{"compound": "orthorhombic CuCo", "space_group": "Pmm2", "system": "+1.5% biaxial strain parallel to (001)", "method": "LAK", "magnetic moment [μB per atom]": 0.92}
{"compound": "cubic Mn4NiCuO8", "space_group": "F-43m", "method": "GGA-PBEsol", "magnetic moment [μB per atom]": 0.79}
{"compound": "MnS", "space_group": "Cmc21", "method": "revPBE", "magnetic moment [μB per atom]": 0.00}
{"compound": "tetragonal AlCuNiTi", "space_group": "P4mm", "method": "WC", "magnetic moment [μB per atom]": 0.10}
{"compound": "cubic FeEu3O", "space_group": "Pm-3m", "method": "GGA-PBE", "magnetic moment [μB per atom]": 4.71}
{"compound": "cubic perovskite potassium trifluoronickelate", "space_group": "Pm-3m", "system": "+1.5% biaxial strain parallel to (001)", "method": "GGA-PBEsol", "remark": "not the ground state", "magnetic moment [μB per atom]": 0.40}
{"compound": "rhombohedral Cu2Ag2Co", "space_group": "R3m", "system": "+1% biaxial strain parallel to (0001)", "method": "GGA-PBEsol", "magnetic moment [μB per atom]": 0.32}
{"compound": "rhombohedral ReCl6 (rhenium(VI) chloride)", "space_group": "R-3", "system": "external pressure of 4 GPa", "method": "r²SCAN", "magnetic moment [μB per atom]": 0.14}
{"compound": "hexagonal AgCo", "space_group": "P-6m2", "system": "ε_[11-20] = -3.6%, uniaxial", "method": "r²SCAN", "magnetic moment [μB per atom]": 0.89}
{"compound": "L12 Fe3Pt", "space_group": "Pm-3m", "system": "-2.4% biaxial strain in the (001) plane", "measured": "unstrained Fe3Pt (Cu3Au (L1_2) type, ordered, Pm-3m): saturation moment per atom 2.2 μB (extrapolated to 0 K, magnetization)", "method": "WC", "magnetic moment [μB per atom]": 2.09}
{"compound": "cubic MnAl (manganese aluminum)", "space_group": "Pm-3m", "method": "DFT-LDA", "remark": "not the ground state", "magnetic moment [μB per atom]": 0.00}
{"compound": "tetragonal Zn2Ni4Rb2O7", "space_group": "P42/mnm", "method": "r²SCAN", "magnetic moment [μB per atom]": 0.00}
{"compound": "tetragonal ZnMnMg6O8", "space_group": "P4/mmm", "method": "PBE+U", "magnetic moment [μB per atom]": 0.31}
{"compound": "cubic CdV3N", "space_group": "Pm-3m", "method": "GGA-PBEsol", "magnetic moment [μB per atom]": 0.01}
{"compound": "rhombohedral NaFeO2 (sodium ferrite)", "space_group": "R-3m", "system": "uniaxial strain ∥ [0001]: +1.6%, transverse dimensions constant", "method": "GGA-PBEsol", "magnetic moment [μB per atom]": 0.25}
{"compound": "YTiO3", "space_group": "P63/mmc", "measured": "YTiO3 (Pnma): saturation moment per atom 0.166 μB (single crystal)", "method": "GGA-PBE", "magnetic moment [μB per atom]": 0.04}
{"compound": "orthorhombic VTaTi2O8", "space_group": "Pmm2", "method": "GGA-PBEsol", "magnetic moment [μB per atom]": 0.13}
{"compound": "tetragonal VCuKN2", "space_group": "P-4m2", "system": "-1.5% biaxial strain parallel to (001)", "method": "DFT-LDA", "remark": "doubtful", "magnetic moment [μB per atom]": 0.02}
{"compound": "monoclinic CuInCo2", "space_group": "Cm", "system": "in the unit cell of Co2AgCu", "method": "BLYP", "magnetic moment [μB per atom]": 0.57}
{"compound": "trigonal VWS3Se", "space_group": "P3m1", "method": "HSE", "magnetic moment [μB per atom]": 0.17}
{"compound": "monoclinic CuAgNaF4", "space_group": "Pc", "method": "PBE+D3", "magnetic moment [μB per atom]": 0.14}
{"compound": "hexagonal EuGe2 (europium digermanide)", "space_group": "P6/mmm", "system": "(0001) in-plane biaxial strain of +3%, no out-of-plane cell relaxation", "method": "DFT-LDA", "magnetic moment [μB per atom]": 2.28}
{"compound": "triclinic NaMnO2 (sodium manganese(III) oxide)", "space_group": "P-1", "system": "-3.6% biaxial strain parallel to (001)", "method": "PBE+U", "magnetic moment [μB per atom]": 0.00}
{"compound": "orthorhombic VZrHf2O8", "space_group": "Cmmm", "system": "(001) in-plane biaxial strain of -3.6%, no out-of-plane cell relaxation", "method": "r²SCAN", "magnetic moment [μB per atom]": 0.08}